Calculated properties

Within GGA-PBE, cristobalite-like GeSe2 (110) [I-42d, No. 122] (8.2 Å slab) is found to have a calculated minimum vertical band gap of 1.471 eV. In experiments on bulk GeSe2 (P21/c), the band gap is 2.74 eV (at an unstated temperature). Within revPBE+D3(BJ), fluorite CdF2 (111) (12.7 Å slab) is found to have a calculated minimum vertical band gap of 3.448 eV. Experiment gives bulk CdF2 (Fm-3m) a smallest direct gap of 8.7 eV.